* Sr (Fm-3m), (110) surface: vdW-DF3-opt2 work function 2.76 eV; vs measured: Sr (Fm-3m): work function = 2.76 eV
* Ti4GaN2 (P63/mmc), (10-11) surface: r2SCAN work function 3.77 eV
* Fe2Co13 (C2/m), (310) surface: r2SCAN work function 4.53 eV
* Sc2Zr3N4 (C2/m, no. 12), (101) surface: r2SCAN work function 2.87 eV
* Mn5Ga2Si (I4/mmm, no. 139), (116) surface: r2SCAN work function 4.43 eV
* ordered TiGe1.5Si0.5 (Pmma, no. 51), (102) surface: r2SCAN work function 4.81 eV
* Cu (Fm-3m), (100) surface: r²SCAN+rVV10 work function 4.65 eV; vs measured: work function = 4.77 eV (fcc, (100) face, UPS)
* Tb2MgGa2 (P4/mbm, no. 127), (301) surface: r2SCAN work function 3.54 eV
* Cu3Sn (P6_3/mmc, no. 194), (0001) surface: r2SCAN work function 4.65 eV
* lautite (CuAsS) (Pnma), (011) surface: r2SCAN work function 5.08 eV
* Fe3ZnSb8 (P2/m, no. 10), (001) surface: r2SCAN work function 4.63 eV
* Zr8Sn4CN3 (P-3m1, no. 164), (10-10) surface: r2SCAN work function 3.43 eV
* D019 WIr3 (P6_3/mmc, no. 194), (10-13) surface: r2SCAN work function 4.92 eV
* TbNb2Al4 (I4/mmm, no. 139), (101) surface: r2SCAN work function 4.50 eV
* ErB2C2 (P4/mbm), (001) surface: r2SCAN work function 3.45 eV
* Fe7Ni5 (Cmmm, no. 65), (010) surface: r2SCAN work function 4.42 eV
* Zr2CoAs (P2_1/m, no. 11), (012) surface: r2SCAN work function 3.80 eV
* V2FeGe (P4_2/mmc, no. 131), (210) surface: r2SCAN work function 4.17 eV
* cubic MoC, (100) surface: r2SCAN work function 4.43 eV; vs measured: MoC (phase not stated): work function = 3.8 eV
* Zr5TaN6 (C2/m, no. 12), (10-1) surface: r2SCAN work function 2.31 eV
* Y2Ni2Cu (Immm), (011) surface, no spin: PBEsol work function 3.01 eV
* Hf3Si (P4_2/n, no. 86), (210) surface: r²SCAN+rVV10 work function 3.88 eV
* Ti3Ru (Immm, no. 71), (010) surface: LDA work function 4.67 eV
* ordered Hf1.5Zr0.5N (C2/m, no. 12), (10-1) surface: r2SCAN work function 3.93 eV